Task: estimate the HSE06, as a correction to r2SCAN+rVV10 result for hexagonal BiRbSe2(0001) surface (P6_3/mmc).
Answer: HSE06 depth of the valence band maximum below the vacuum level 2.12 eV and electron affinity (EA) from the HSE06 hybrid functional 0.45 eV

Task: estimate the r2SCAN meta-GGA result for orthorhombic ZnPd2Sr2(013) surface (Immm).
Answer: surface energy σ 0.8 J m⁻²

Q: What does HSE06 hybrid DFT give for Y3BiS6 (P21/m)?
A: The calculated minimum vertical gap between the valence and conduction bands is 2.63 eV, the calculated band gap including spin-orbit coupling is 2.07 eV, the crystal density is 4.65 g/cm^3 and the decomposition energy (negative if stable) is 31 meV per atom.

Q: What does r2SCAN meta-GGA give for tetragonal SnWV (P4/nmm)?
A: The net magnetic moment μ is 0.5 Bohr magnetons per atom.

Q: What does r2SCAN meta-GGA give for Zr9Ta7N24 (R3)?
A: The ΔH_f is -1.5 eV/atom.

Q: What does r2SCAN meta-GGA give for rhombohedral Tm3DyO6 (R3)?
A: The ΔH_f is -3.9 eV/atom.

Q: What does r2SCAN meta-GGA give for Mg2HgAs2 (Ibca)?
A: The net magnetic moment μ is 0.0 Bohr magnetons per atom.

Task: estimate the r2SCAN meta-GGA result for monoclinic Ta2Te2O11 (C2/c).
Answer: ΔH_f -1.9 eV/atom

Q: What does r2SCAN meta-GGA give for InSnI3 (Pnma)?
A: The ΔH_f is -0.5 eV/atom.

Q: What does DFT (PBEsol) give for Ba2WRe2O12 (C2/c)?
A: The crystal density is 5.64 g/cm^3 and the decomposition energy (negative if stable) is 20 meV per atom.

Q: What does r2SCAN+rVV10 give for wurtzite LiBr (P6_3mc)?
A: The V/N is 24 Å³ per atom.
Experimentally, LiBr (Fm-3m) has a volume of 20.81 Å³/atom (diffraction).

Q: What does r2SCAN meta-GGA give for orthorhombic Ag2Tl2GeS4 (C222)?
A: The crystal density is 5.54 g/cm^3 and the E_coh per atom is 3.18 eV/atom.

Task: estimate the HSE06 hybrid DFT result for Li3Cu3Zn2Al6SeS13 (P1).
Answer: V/N 19 Å³ per atom

Task: estimate the r2SCAN+rVV10 result for the (021) surface of Ag2TiTe3 (C2/m) (remark: perhaps lowered by a distortion).
Answer: surface energy σ 0.2 J m⁻²

Task: estimate the r2SCAN meta-GGA result for rhombohedral CoFe3Zr2(10-14) surface (R-3m).
Answer: surface energy σ 2.5 J m⁻²

Task: estimate the r2SCAN meta-GGA result for trigonal Zr2Hf2Hg2N3 (P-3m1).
Answer: crystal density 11.98 g/cm^3, decomposition energy (negative if stable) 32 meV per atom, E_coh per atom 5.73 eV/atom and Fermi-level density of states 0.38 per eV per atom